Sb2S2BrCl in Pmc21
functional: HSE06+D3
calculated direct gap Eg^dir: 2.53 eV
crystal density: 4.76 g/cm³
formation energy ΔEcp relative to the most competing phases: 1 meV atom⁻¹

Rb2SiF6 in Fm-3m
functional: HSE06 hybrid DFT
calculated direct gap Eg^dir: 9.59 eV

ZrGeTe4 in Cmc21
functional: HSE06 hybrid DFT
calculated direct gap Eg^dir: 0.91 eV

Ba2InSbSe5 in Cmc21
functional: HSE06+D3
calculated direct gap Eg^dir: 2.10 eV
crystal density: 5.85 g/cm³
formation energy ΔEcp relative to the most competing phases: -16 meV atom⁻¹
observed: Ba2InSbSe5 (orthorhombic): density 5.65 g/cm³ (153 K, calculated from X-ray cell)

Al2SnTe4 in R-3m
functional: DFT (PBEsol)
calculated direct gap Eg^dir: 0.95 eV

Pb2CdTeO6 in R-3
functional: HSE06 hybrid DFT
calculated direct gap Eg^dir: 4.13 eV
crystal density: 8.82 g/cm³
formation energy ΔEcp relative to the most competing phases: 28 meV atom⁻¹
observed: Pb2CdTeO6 (monoclinic): density 8.932 g/cm³ (calculated from X-ray cell)

Na2CaTeBr2 in I4/mmm
functional: HSE06 hybrid DFT
calculated direct gap Eg^dir: 3.20 eV

K2S2O8 in P-1
functional: HSE06 hybrid DFT
calculated direct gap Eg^dir: 6.79 eV
crystal density: 2.29 g/cm³
formation energy ΔEcp relative to the most competing phases: 81 meV atom⁻¹
observed: density 2477 kg/m³, or 2.477 g/cm³ (triclinic, 298 K)

Ba2SmTaO6 in R-3
functional: HSE06 hybrid DFT
remark: 4f levels left out
calculated direct gap Eg^dir: 5.21 eV

NaAuSe in Cmcm
functional: HSE06 hybrid DFT
calculated direct gap Eg^dir: 2.79 eV

Ca2RhH7 in Cmmm
functional: r2SCAN meta-GGA
calculated direct gap Eg^dir: 3.19 eV

YAgSe2 in I41/amd
functional: HSE06 hybrid DFT
calculated direct gap Eg^dir: 2.78 eV
crystal density: 5.97 g/cm³
observed: YAgSe2 (orthorhombic, AgErSe2 type, P212121): density 5.79 g/cm³ (X-ray density)

Y2O2S in P63/mmc
functional: HSE06 hybrid DFT
calculated direct gap Eg^dir: 4.16 eV

YAlBr6 in R3
functional: HSE06 hybrid DFT
calculated direct gap Eg^dir: 4.71 eV

Bi2Al4O9 in Pbam
functional: HSE06 hybrid DFT
calculated direct gap Eg^dir: 4.07 eV

Cs2CuSb in Cmcm
functional: HSE06 hybrid DFT
calculated direct gap Eg^dir: 1.78 eV
crystal density: 4.54 g/cm³
formation energy ΔEcp relative to the most competing phases: -31 meV atom⁻¹

CaPbSb2Br4 in P21/m
functional: HSE06 hybrid DFT
calculated direct gap Eg^dir: 1.63 eV

Ca2ZnSi3N6 in P1
functional: DFT (PBE)
calculated direct gap Eg^dir: 3.48 eV

Pb2SnF6 in P2/c
functional: HSE06 hybrid DFT
calculated direct gap Eg^dir: 4.47 eV
calculated Eg^SOC: 4.12 eV

CsCdScSe3 in Cmcm
functional: HSE06 hybrid DFT
calculated direct gap Eg^dir: 2.69 eV

Cs4AgCl3 in P4/mmm
functional: HSE06 hybrid DFT
calculated direct gap Eg^dir: 1.99 eV

SiO2 in Pna21
functional: HSE06 hybrid DFT
calculated direct gap Eg^dir: 7.59 eV
observed: SiO2 (P42/mnm): optical gap 8.75 eV (single crystal, 290 K, optical absorption threshold)

TbAgS2 in P-421m
functional: HSE06 hybrid DFT
remark: 4f levels left out
calculated direct gap Eg^dir: 2.19 eV

Cs2GeF6 in P-3m1
functional: HSE06 hybrid DFT
calculated direct gap Eg^dir: 8.69 eV